crystal & symmetry & functional & result & experiment \\
\hline
KOH & P21/c & rev-vdW-DF2 & volume 13.6 Å³ per atom & volume = 14.04 Å³/atom (diffraction) \\
monoclinic aluminium trichloride & C2/m & PBE0 & lattice constant a 5.973 Å; lattice constant b 10.345 Å; lattice constant c 6.995 Å; cell angle β 105.70 degrees & a = 5.914, b = 10.234, c = 6.148 Å (diffraction structure refinement, on the paper's own axes) \\